Simulation summary

formula; space group; system; experiment; functional; remark; result
SnPbSeTe; P4/mmm; -; -; DFT-PBEsol; -; average volume per atom 30 Å³ per atom
wurtzite Si₀.₅Ge₀.₅; -; -; -; GFN1-xTB (tight binding); -; "Voigt–Reuss–Hill shear modulus 38.15 GPa; Young's modulus (Voigt–Reuss–Hill average) 97.99 GPa; elastic constant C11 133.3 GPa; elastic constant C12 52.17 GPa; elastic constant C13 39.83 GPa; elastic constant C33 150.6 GPa"
CaCN2; R-3m; +4.5% shear strain between [0001] and [1-100]; -; DFT-PBE; -; electron effective mass m* 0.62 m_0
VB; Fm-3m; -; VB (Cmcm): volume = 9.43 Å³/atom (diffraction); DFT (r2SCAN); -; average volume per atom 10 Å³ per atom
wurtzite CdTe; -; (0001) biaxial strain, ε = +3%; unstrained CdTe (zincblende, F-43m): electron mass = 0.096 m_e (298 K); DFT-PBE; -; electron effective mass m* 0.05 m_0
thortveitite-type Mg₂As₂O₇; -; under uniaxial strain of +1.6% in the [100] direction, other dimensions fixed; -; DFT (r2SCAN); -; calculated electronic band gap 3.8 eV
InBSeF₄; F-43m; -; -; DFT (r2SCAN); -; formation energy per atom -2.1 eV/atom
HfGe₄SiN₈; C2/m; -; -; hybrid DFT (HSE06); -; calculated smallest valence-to-conduction band gap at the same k-point 2.168 eV
Bi₄PO₄Cl; C2/m; -; -; DFT-PBEsol; without LO-TO splitting; maximum zone-center phonon frequency (no LO-TO splitting) 487 cm-1
ordered In₀.₇₅Al₀.₂₅N; Pm; -1.5% uniaxial strain parallel to [010]; -; GFN1-xTB (tight binding); -; "strain energy 1.228 meV/atom; longitudinal stress in uniaxial tension (+) or compression (−) -1.419 GPa"
GaAlO₃; R-3; -2% uniaxial strain parallel to [11-20]; GaAlO3 (alloy, R-3c): band gap = 6.45 eV (film, XPS energy-loss onset); PBE+D3; -; calculated smallest valence-to-conduction band gap at the same k-point 3.993 eV
Al₂NP; R3m; -; -; PET-OMat-S (machine-learned potential); -; frequency of the lowest Γ-point optical mode (negative values denote imaginary frequencies) 157.7 cm-1
β-Ca₃Al₂N₄; -; +2% uniaxial strain parallel to [001]; -; HSE06@PBE; -; calculated electronic band gap 4.1 eV
LaOBiS₂; -; two-dimensional structure, isotropic in-plane strain of +1%; -; RPBE; -; calculated smallest valence-to-conduction band gap at the same k-point 0.929 eV
ZnGeN₂; R3m; shear strain of +1.5% between the [11-20] and [1-100] directions; -; DFT-PBE; -; "strain energy 0.625 meV/atom; shear stress τ 1.149 GPa"
GeO₂; I4₁/amd; -; -; DFT-PBE; -; frequency of the lowest Γ-point optical mode (negative values denote imaginary frequencies) 187.2 cm-1
BaSrTi₂O₆; P4/mmm; -; -; PET-OMAD-S (machine-learned potential); doubtful: the cells may differ in a second way, such as a distortion that only some of them made, so their differences needn't come from the stated change; energy difference ΔE with respect to the Pmm2 ordered configuration 4.379 meV/atom
HfSn₃O₈; P2; -; -; optB88-vdW; -; calculated electronic band gap 2.2 eV
NaH₂Sb₃O₉; P-1; -; -; DFT-PBE; -; calculated electronic band gap 1.9 eV
In2NSb; R3m; -; -; DFT (LDA); -; average volume per atom 23 Å³ per atom
defect chalcopyrite CdGa₂Se₄; I-4; (110) biaxial strain, ε = -0.75%; unstrained CdGa2Se4 (I-4): volume = 25.28 Å³/atom (diffraction); DFT-PBE; -; average volume per atom 27 Å³ per atom
RbMnSb; P4/nmm; +1.5% biaxial strain in the (001) plane; unstrained RbMnSb (P4/nmm): volume = 31.60 Å³/atom (diffraction); SevenNet-0 (machine-learned potential); -; average volume per atom 34 Å³ per atom
Ga₃ScO₆; R3; -; -; DFT-PBE; -; average volume per atom 11 Å³ per atom
HgS; P63mc; +1.5% biaxial strain in the (0001) plane; unstrained HgS (red HgS, P3121): band gap = 2.1 eV; B3PW91; -; calculated electronic band gap 0.0 eV
WMo3S7Se; P3m1; -; -; DFT-PBEsol; -; harmonic mean of the directional hole effective masses 0.935 m_0
InTe; Fm-3m; at 1 GPa; -; DFT-PBEsol; without LO-TO splitting; maximum zone-center phonon frequency (no LO-TO splitting) 95 cm-1
tetragonal PbTiO₃; -; -; C33 = 66 GPa (tetragonal), C44 = 65 GPa (perovskite, 300 K, Brillouin scattering), Poisson's ratio = 0.2 (tetragonal perovskite), Debye temperature = 337 K (polycrystal, calorimetric, specific heat); DFT-PBE; -; "elastic constant C33 45.25 GPa; elastic constant C44 34.12 GPa; Voigt-Reuss-Hill Poisson ratio ν_VRH 0.251; aggregate compressional wave velocity VP 4.010 km s⁻¹; polycrystalline transverse sound velocity 2.313 km s⁻¹; θD^el 316.8 K"
ordered Si₂.₂₅Ge₀.₇₅N₄; P1; (100) biaxial strain, ε = -1.5%; -; HSE06@PBE; -; calculated electronic band gap 5.6 eV
1T-HfSe2; P-3m1; +1.6% uniaxial strain along [11-20]; -; DFT (LDA); -; average volume per atom 23 Å³ per atom
LiTaO₃; R3; 71% unlike-species pairs, R3 ordering; -; DFT-PBE; -; energy difference ΔE with respect to the R3c ordered configuration 71.98 meV/atom
ordered Ta₀.₆Nb₀.₄Ru; P2/m; shear strain of +6.75% between the [001] and [010] directions; -; MS2; -; density of states within about 0.2 eV of the Fermi energy 0.593 states/eV per atom
BaSrRu₂O₆; Amm2; -; -; revPBE; doubtful: it includes the strain energy of another functional's geometry; formation energy per atom -1.7 eV/atom